Calculated properties

BaSr3CaO5 [Cm]
functional: HSE06 hybrid DFT
calculated E_gap: 4.45 eV

Mn2GaSi [P4/mmm]
functional: AM05
remark: doubtful: it includes the strain energy of another functional's geometry
heat of formation: -0.26 eV per atom

CrCu5 [Cmmm]
functional: HSE06 hybrid DFT
remark: not the ground state
average DOS within approximately ±0.2 eV of the Fermi level: 0.250 states/eV per atom
spin polarization near the Fermi level: -17.41 %
highest spin moment of any atom: 3.917 Bohr magnetons

KCoO2 [P4/nmm], +1% biaxial strain in the (001) plane
functional: HSE06 hybrid DFT
remark: not the ground state
lattice strain perpendicular to the (001) planes: -0.836 %

TiB [Pnma]
functional: r2SCAN meta-GGA
volume per atom: 10.6 A^3/atom
lab value: volume 10.67 Å³/atom (diffraction)

K2MgTe2 [Ibam], on the lattice of K2CdTe2
functional: HSE06 hybrid DFT
calculated minimum vertical band gap: 3.282 eV

NbMoRh2Pt2Zn2 [C222]
functional: PBEsol+SOC
average DOS within approximately ±0.2 eV of the Fermi level: 0.713 states/eV per atom

SrPtZn2Ga [Imm2]
functional: PET-MAD-S 1.6 (machine-learned potential)
polycrystalline shear modulus in the Voigt-Reuss-Hill approximation: 23.77 GPa
Young's modulus (Voigt–Reuss–Hill average): 63.84 GPa
Poisson's ratio from the Hill-averaged bulk and shear moduli: 0.343
polycrystalline longitudinal sound velocity: 3.536 km s⁻¹
polycrystalline transverse sound velocity: 1.729 km s⁻¹
ΘD (elastic): 212.4 K

Mg4CuTl [I422]
functional: PET-OMat-S (machine-learned potential)
min. optical phonon freq. at Γ (imag. as negative): 73.05 1/cm

SrGaAlTe4 [P4/nbm]
functional: PET-OMat-S (machine-learned potential)
remark: without LO-TO splitting
highest phonon wavenumber at q = 0 (without LO–TO splitting): 322 1/cm

BaRuAs [P4/nmm], +2% biaxial strain in the (001) plane, other dimensions held
functional: HSE06 hybrid DFT
average DOS within approximately ±0.2 eV of the Fermi level: 0.516 states/eV per atom
strain energy per atom: 10.46 meV/atom
mean in-plane normal stress in the tension-positive convention: 2.775 GPa

Ni3N [P6322], -1.2% biaxial strain in the (10-10) plane
functional: PBEsol+DMFT
largest paramagnetic-state d-shell local moment at long times: 0.085 Bohr magnetons
maximum equal-time d-shell moment: 1.072 Bohr magnetons
quasiparticle mass enhancement: 1.523

La2Pd2PSbO2 [P4mm], on the lattice of La2Pd2PAsO2
functional: PBEsol+DMFT
largest paramagnetic-state d-shell local moment at long times: 0.023 Bohr magnetons
maximum equal-time d-shell moment: 0.709 Bohr magnetons
quasiparticle mass enhancement: 1.009

NiAu [P4/nmm], at 2 GPa
functional: EAM (force field)
remark: doubtful: it relaxed to a cell whose proportions differ from the given one's by over 8%; without LO-TO splitting
highest phonon wavenumber at q = 0 (without LO–TO splitting): 228 1/cm

NbCo5 [Cmmm]
functional: PBEsol+SOC
average DOS within approximately ±0.4 eV of the Fermi level: 1.142 states/eV per atom
highest spin moment of any atom: 1.339 Bohr magnetons
maximum on-site orbital magnetic moment (absolute value): 0.060 Bohr magnetons

MnRu2Sn [Fm-3m]
functional: HSE06 hybrid DFT
remark: not the ground state
average DOS within approximately ±0.2 eV of the Fermi level: 0.715 states/eV per atom
spin polarization near the Fermi level: 74.36 %
highest spin moment of any atom: 4.079 Bohr magnetons
lab value: ordered moment 3.4 μB (for Mn, 15 K, neutron powder diffraction)

CaLa2Se3 [P-3m1], on the lattice of BaLa2Se3
functional: HSE06 hybrid DFT
calculated E_gap: 0.00 eV

Cd4SnGeO8 [C2/m], +1.5% biaxial strain in the (010) plane
functional: DFT-LDA
remark: doubtful: the gap is so narrow that the bands may be crossed or inverted
calculated minimum vertical band gap: 0.194 eV

SnBeSe2 [P6_3mc]
functional: rVV10
average DOS within approximately ±0.2 eV of the Fermi level: 0.037 states/eV per atom

rock-salt magnesium selenide, -0.75% uniaxial strain along [111]
functional: DFT (PBEsol)
strain energy per atom: 0.396 meV/atom
axial stress under uniaxial loading (tensile positive): -0.796 GPa

KBaBi [F-43m]
functional: r2SCAN+D4
electron effective mass m*: 0.21 mₑ

thortveitite-type indium pyrosilicate, -1.6% uniaxial strain along [010]
functional: optB86b-vdW
strain energy per atom: 1.259 meV/atom
axial stress under uniaxial loading (tensile positive): -1.991 GPa

corundum divanadium trioxide, -1% biaxial strain in the (10-10) plane
functional: DFT (PBEsol)
remark: without LO-TO splitting
highest phonon wavenumber at q = 0 (without LO–TO splitting): 647 1/cm

RbCdP [P63/mmc]
functional: HSE06 hybrid DFT
heat of formation: -0.37 eV per atom

In4Sn [C2/m], -1.5% biaxial strain in the (001) plane
functional: r2SCAN meta-GGA
lattice parameter along the a axis: 5.506 Å
lattice constant b: 3.438 Å
lattice parameter c: 13.85 Å
ρ_calc: 7.325 g/cm³
average nearest-neighbour interatomic distance: 3.246 Å
longest center-to-vertex distance in the In coordination polyhedron: 3.795 Å

Mg2LaAg2 [I4/mmm]
functional: PET-OMat-S (machine-learned potential)
heat of formation: -0.26 eV per atom

InAl2N3 [Imm2], -0.5% biaxial strain in the (010) plane
functional: r2SCAN meta-GGA
strain energy per atom: 0.814 meV/atom
mean in-plane normal stress in the tension-positive convention: -1.966 GPa

ordered Sn0.5Ge0.5 [Pmma], at 6 GPa
functional: SOGGA
average DOS within approximately ±0.2 eV of the Fermi level: 0.066 states/eV per atom

Ga4P2AsSb [Pmm2], on the lattice of Al4P2AsSb
functional: DFT (PBEsol)
remark: doubtful: the gap is so narrow that the bands may be inverted
orientationally averaged effective hole mass (harmonic average): 0.087 mₑ

TlInMo2O8 [P-3m1]
functional: DFT-LDA
electron effective mass m*: 2.61 mₑ

Cs2RbKS2 [P-4m2]
functional: HSE06 hybrid DFT
remark: doubtful: it includes the strain energy of another functional's geometry
mixing enthalpy with respect to P-4m2 Rb3KS2 and P-4m2 Cs3KS2: 8.961 meV/atom

ordered Sn0.4Ge0.2Si0.4 [R-3m], +1.6% biaxial strain in the (0001) plane
functional: HSE06 hybrid DFT
remark: doubtful
calculated E_gap: 0.28 eV